First-principles data

compound  symmetry  case  functional  result  experiment
tetragonal AlB2N2P  I-4m2  ε_[001] = +1.5%, uniaxial  DFT (r2SCAN)  calculated lowest direct band-gap energy E_dir 1.578 eV  -
trigonal TiSi2C3  P3m1  ε_[0001] = -2%, uniaxial  WC  calculated lowest direct band-gap energy E_dir 1.286 eV  -
tetragonal BaMgSbF  P4/nmm  -  rev-vdW-DF2  calculated lowest direct band-gap energy E_dir 1.530 eV  -
monoclinic BaSnS2  P21/m  -  hybrid DFT (HSE06)  calculated lowest direct band-gap energy E_dir 1.298 eV  BaSnS2 (monoclinic, P21/c): band gap 2.4 eV
monoclinic PbBrI  P21/m  (100) in-plane biaxial strain of +2%  optB86b-vdW  calculated lowest direct band-gap energy E_dir 2.370 eV  -
tetragonal CuPS3  P42/mnm  ε_[001] = +3.6%, uniaxial  DD-r2SCANH  calculated lowest direct band-gap energy E_dir 2.482 eV  unstrained CuPS3 (P42/mnm): band gap 2.2 eV (298 K, UV-vis diffuse reflectance)
tetragonal GaAlN2  P4/mmm  ε_[100] = +1.5%, uniaxial  SCAN0  calculated lowest direct band-gap energy E_dir 4.417 eV  -
rhombohedral In2Ga3P3As2  R3m  -  HISS  calculated lowest direct band-gap energy E_dir 1.314 eV  -
triclinic Bi4O7  P-1  (001)-plane biaxial strain: +2%, cell clamped out of plane  HSE12+SOC  calculated lowest direct band-gap energy E_dir 2.674 eV  unstrained Bi4O7 (P-1): band gap 1.89 eV (optical gap quoted from earlier work)
NaK2Rb2F5  C2/m  -  rMS-RPBEl  calculated lowest direct band-gap energy E_dir 6.795 eV  -
KAgTe  P4/nmm  -  DFT (r2SCAN)  calculated lowest direct band-gap energy E_dir 1.276 eV  -
trigonal SiAsH  P3m1  constrained to the SiPH lattice  HSE06+D3(BJ)  calculated lowest direct band-gap energy E_dir 4.148 eV  -
tetragonal AgHg2GaS4  I-42m  (001) in-plane biaxial strain of +2%  hybrid DFT (HSE06)  calculated lowest direct band-gap energy E_dir 1.156 eV; total energy per atom referenced to zero strain 3.137 meV/atom; mean biaxial stress (tension positive) 1.043 GPa  -
monoclinic Rb2TlInBr4  P2/m  -  DFT (r2SCAN)  calculated lowest direct band-gap energy E_dir 3.114 eV  -
BeZnS2  P3m1  -3% uniaxial strain along [1-100]  hybrid DFT (HSE06)  calculated lowest direct band-gap energy E_dir 4.209 eV  -
monoclinic NaIn2GaI4  P2/m  +1.5% strain along [001], no Poisson relaxation  TPSSh  calculated lowest direct band-gap energy E_dir 1.989 eV  -